We ran DFT-r2SCAN on β-copper(II) diphosphate and found that its calculated band gap is 1.59 eV. We ran DFT-HSE06 on LiSr$_{2}$AuP$_{2}$ in P-6m2 and found that its calculated band gap is 0.34 eV. When Ag$_{2}$ICl in R-3m is calculated with r²SCAN+rVV10, the calculated band gap is 1.05 eV. We ran DFT-r2SCAN on CsLi2F3 in Cmc21 and found that its calculated band gap is 8.06 eV. When chalcopyrite copper aluminium disulphide in I-42d is calculated with DD-RSH-CAM with spin-orbit coupling, the calculated band gap is 4.01 eV. Measurements on it find a band gap of 3.45 eV. We ran HSE06 with spin-orbit coupling on HfNH in F-43m and found that its calculated band gap is 3.03 eV. When Cs$_{2}$PdBrF$_{3}$ in Amm2 is calculated with DFT-HSE06, the calculated band gap is 3.33 eV. We ran DFT-r2SCAN on NaMgAlI$_{6}$ in P-1 and found that its calculated band gap is 3.40 eV. When CaZr3Se6Cl2 in R-3m is calculated with r²SCAN+rVV10, the calculated band gap is 0.85 eV. We ran an optimally tuned hybrid with spin-orbit coupling on Tl$_{3}$YBr$_{6}$ in P2$_{1}$/c and found that its calculated band gap is 4.93 eV. When NaCaIrH6 in F-43m is calculated with DFT-r2SCAN, the calculated band gap is 3.83 eV. When RaTiS3 in Cmc21 is calculated with DFT-HSE06, the calculated band gap is 0.81 eV. We ran DFT-HSE06 on NaMnSb in P4/nmm and found that its calculated band gap is 1.28 eV. We ran DFT-HSE06 on NaLiBa$_{2}$H$_{6}$ in Fm-3m and found that its calculated band gap is 3.15 eV. We ran DFT-HSE06 on LuAuSe$_{2}$ in P2/c and found that its calculated band gap is 1.86 eV. When barium diselenide (BaSe$_{2}$) in C2/c is calculated with DFT-HSE06, the calculated band gap is 1.64 eV. We ran r²SCAN+U on LiNiCoF$_{6}$ in Cmmm and found that its calculated band gap is 1.34 eV. We ran r²SCANh on Cs$_{4}$BiO$_{3}$I in P3m1 and found that its calculated band gap is 4.08 eV. We ran DFT-PBE on NaLu3O4I2 in Cmcm and found that its calculated band gap is 2.51 eV. We ran HSE06+D3 on W$_{2}$O$_{3}$I$_{4}$ in C2/m and found that its calculated band gap is 0.34 eV. When ThXeO4F4 in F-43m is calculated with DFT-HSE06, the calculated band gap is 2.98 eV. We ran DD-r²SCANH with spin-orbit coupling on Rb2LiVO4 in Cmc21 and found that its calculated band gap is 7.76 eV. As measured, it has a band gap of 3.8 eV (orthorhombic Cmc21, powder, UV-vis-NIR diffuse reflectance). When TlMo6O17 in P-3m1 is calculated with DFT-r2SCAN, the calculated band gap is 0.00 eV. Experimentally, TlMo6O17 (P-3m1) has a band gap of 0 eV (metallic, no gap). We ran r²SCAN+U on Ba$_{2}$CeMoO$_{6}$ in P4/mnc and found that its calculated band gap is 1.18 eV.